Calculated properties

| Compound | Space group | System | expt. | Functional | Mean atomic volume [Å³/atom] |
|---|---|---|---|---|---|
| Ca3MnAsF5 | P63mc | - | - | r2SCAN+U | 16.1 |
| monoclinic GeSe | Pm | - | GeSe (Pnma): volume 22.91 Å³/atom (diffraction) | optB86b-vdW | 23.4 |
| tetragonal B2MgNb2 | P4/mbm | - | - | r²SCAN | 12.5 |
| orthorhombic CrGdNiSi4Sm | Pmmn | - | - | r²SCAN | 17.4 |
| monoclinic InNdO5Si | C2/c | spin-unpolarized | - | r²SCAN | 13.5 |
| monoclinic CoS6Ta2 | P21/m | - | - | r2SCAN+rVV10 | 18.7 |
| orthorhombic CuLaSiTe4 | Ama2 | - | - | r2SCAN+rVV10 | 29.9 |
| TlCd5O(OH)6F5 | Pm | - | - | r2SCAN+rVV10 | 11.3 |